DFT results

Hf3In2 (R-3m), at p = 2 GPa by DFT (LDA) -> average volume per atom 20 Å³/atom
SbNS2Cl6 (Immm) by PET-OMAD-S+D3(BJ) (machine-learned potential) -> average volume per atom 24 Å³/atom [experiment: volume 26.22 Å³/atom (diffraction)]
PdTeSe (Pmn21) by DFT-PBEsol -> average volume per atom 22 Å³/atom
Cd2Hg3S4Se (Imm2) by DFT-PBEsol -> average volume per atom 26 Å³/atom
Cd7BeSeTe7 (R3m) by DFT-r2SCAN -> average volume per atom 33 Å³/atom
Rb2CuPo2 (Ibam) by PET-MAD-S 1.6 (machine-learned potential) -> average volume per atom 40 Å³/atom
orthorhombic perovskite CaZrO3, -0.8% uniaxial deformation along [010] by rigid-ion Morse (force field) -> average volume per atom 13 Å³/atom [experiment: unstrained CaZrO3 (Pnma): volume 12.87 Å³/atom (diffraction)]
Na2O (Fd-3m), -1% equibiaxial strain in (111) by r2SCAN+D3(BJ)-ATM -> average volume per atom 40 Å³/atom [experiment: unstrained Na2O (Fm-3m): volume 14.25 Å³/atom (diffraction)]
Mg2In2S3Te2 (P-3m1) by BEEF-vdW -> average volume per atom 28 Å³/atom
Rh2Pd3 (R-3m), at p = 8 GPa by DFT-PBEsol -> average volume per atom 14 Å³/atom
Ir4Al5Ge (Cmmm) by PET-OMAD-S (machine-learned potential) -> average volume per atom 14 Å³/atom
V2MoO8 (C2/m), at 6 GPa by DFT-HSE06 -> average volume per atom 12 Å³/atom [experiment: V2MoO8 (Cmm2) at ambient pressure: volume 13.18 Å³/atom (diffraction)]